Simulation summary

When LiCoF4 (P21/c) is calculated with PBE+U, the ΔH_f is -2.57 eV/atom.
We ran DFT-r2SCAN on SiGe (P21/m) (+2% biaxial strain parallel to (001)) (remark: without LO-TO splitting) and found that its maximum zone-center phonon frequency (no LO-TO splitting) is 480 1/cm. In experiments on Si0.5Ge0.5 (diamond-type random alloy, Fd-3m), the highest zone-centre phonon is 490 cm⁻¹ (film, 300 K, Raman scattering).
When MgZnSe2 (R3m) (-0.75% biaxial strain parallel to (0001)) is calculated with DFT (LDA) (remark: without LO-TO splitting), the maximum zone-center phonon frequency (no LO-TO splitting) is 307 1/cm.
When Ta4WN4Cl4 (P3m1) is calculated with rev-vdW-DF2, the ΔH_f is -0.53 eV/atom.
When CsKPdBr4 (Pmmm) is calculated with PET-MAD-S 1.6 (machine-learned potential), the ΔH_f is -1.48 eV/atom.
When NaCa4AsO3 (P-6m2) is calculated with DFT-PBE, the hole eff. mass (directional harmonic avg.) is 2.411 m_e.
When Sr2SnHfO6 (Fm-3m) is calculated with DFT-PBE, the crystallographic density D_x is 6.736 g cm⁻³, the average distance from each atom to its closest neighbor is 2.232 angstrom, the a-axis lattice constant is 8.245 angstrom and the avg. NN distance at the Sr site (3 neighbors) is 2.915 angstrom.
When RuCuAl2 (Cmme) (+2.4% uniaxial strain along [100]) is calculated with MACE-MPA-0 (machine-learned potential), the atomic volume is 13.7 Å3/atom.
We ran GW (G0W0@PBE) on Al2PAs (R3m) (at 1.5 GPa) and found that its computed min. direct gap is 2.947 eV.
We ran DFT-PBE on Ge4TeSe3 (R3m) and found that its ΔH_f is -0.19 eV/atom.
We ran HSE06@PBE on LiSrGaP2 (I-4m2) (-2% uniaxial deformation along [110]) and found that its computed min. direct gap is 1.641 eV.
When CoCuAl2 (P4/mmm) is calculated with DFT-PBE, the atomic volume is 12.4 Å3/atom.
We ran DFT (LDA) on Sc6InN7 (Immm) (at 9 GPa) and found that its computed electronic band gap is 0.17 eV.
When Cu2InAlO4 (P-3m1) is calculated with DFT-PBE, the single-crystal elastic constant C44 is 26.23 GPa, the VRH Poisson's ratio is 0.351, the polycrystalline longitudinal sound velocity is 6.044 km/s, the transverse acoustic velocity v_T in polycrystalline form is 2.893 km/s and the θ_D from the mean sound velocity is 421.3 K.
When La2ScYO6 (P21/c) is calculated with DFT-r2SCAN, the ΔH_f is -3.79 eV/atom.
When KCuO2 (Cmcm) is calculated with r2SCAN0, the computed electronic band gap is 3.97 eV.